PBEsol+SOC predicts that MnP-type nickel monogermanide has a DOS within ~0.2 eV of EF of 0.300 states/eV per atom.
PBE gives iron cobalt zinc carbide (Fe₃Co₃Zn₂C₂) (P4mm, no. 99) a DOS within ~0.2 eV of EF of 0.706 states/eV per atom, a spin polarisation in the vicinity of the Fermi level of -70.33 % and a highest spin magnetic moment among all atomic sites of 1.369 Bohr magnetons.
PBEsol predicts that cobalt palladium nickel germanide (Co₂PdNiGe₄) (Pm, no. 6) (uniaxial strain ∥ [010]: -1%) has a DOS within ~0.2 eV of EF of 0.350 states/eV per atom, a strain-induced change in total energy of 0.365 meV atom⁻¹ and a uniaxial stress σ (positive in tension) of -0.576 GPa.
rVV10 gives ZnGeSe₂ (P4mm, no. 99) a DOS within ~0.2 eV of EF of 0.251 states/eV per atom and an average Fermi velocity of 5.432 10⁵ m/s.
revPBE predicts that CoCuIn₃ intermetallic (P3m1, no. 156) (under biaxial strain of +1% in the (112̄0) plane) has a DOS within ~0.2 eV of EF of 0.414 states/eV per atom.
SCAN gives GeTe (P-6m2) a DOS within ~0.2 eV of EF of 0.406 states/eV per atom and an average Fermi velocity of 7.682 10⁵ m/s.
PBE+rVV10L gives Cu₂As₂S₃TeSe₂ (Cm, no. 8) a DOS within ~0.2 eV of EF of 0.301 states/eV per atom.
RPBE predicts that mercury barium iron oxide (HgBa₂FeO₄) (P4/mmm, no. 123) (remark: doubtful) has a DOS within ~0.2 eV of EF of 0.181 states/eV per atom and a spin polarisation in the vicinity of the Fermi level of -10.67 %.
rev-vdW-DF2 gives NbHfSe₂Te₂ (P2/m, no. 10) a DOS within ~0.2 eV of EF of 0.582 states/eV per atom.
r²SCAN predicts that HfTi3N4 (Cmmm) (+2.25% shear strain between [100] and [010]) has a DOS within ~0.2 eV of EF of 0.406 states/eV per atom, a strain-induced change in total energy of 2.657 meV atom⁻¹ and a shear stress of 3.698 GPa.
MS2 predicts that Au₂CuSn intermetallic (P6̄m2, no. 187) has a DOS within ~0.2 eV of EF of 0.347 states/eV per atom and an average Fermi velocity of 9.513 10⁵ m/s.
LDA gives Zn₂PH (P6̄m2, no. 187) (P = 2 GPa) a DOS within ~0.2 eV of EF of 0.084 states/eV per atom.
r²SCAN predicts that strontium zinc nitride (SrZn₂N₂) (P2/m, no. 10) (uniaxial strain ∥ [100]: +0.8%) has a DOS within ~0.2 eV of EF of 0.174 states/eV per atom, a strain-induced change in total energy of 0.243 meV atom⁻¹ and a uniaxial stress σ (positive in tension) of 0.743 GPa.
PBEsol gives V₂WCN₂ (Amm2, no. 38) (under biaxial strain of +4.5% in the (001) plane) (remark: doubtful) a DOS within ~0.2 eV of EF of 0.108 states/eV per atom.
PBE predicts that Co (Fm-3m) has a DOS within ~0.2 eV of EF of 1.178 states/eV per atom, an average Fermi velocity of 3.747 10⁵ m/s, a spin polarisation in the vicinity of the Fermi level of -73.67 %, a shear modulus (VRH average) of 104.7 GPa, an E_Hill of 270.3 GPa and a c11 of 299.2 GPa. As measured, it has a Young's modulus of 199.7 GPa (β (fcc), 298 K) and a C11 of 225 GPa (298 K). As measured, Co (P63/mmc) has a shear modulus of 75 GPa.
PBEsol predicts that FeB-type YNi (+1.12% shear deformation between [010] and [001]) has a DOS within ~0.2 eV of EF of 0.759 states/eV per atom.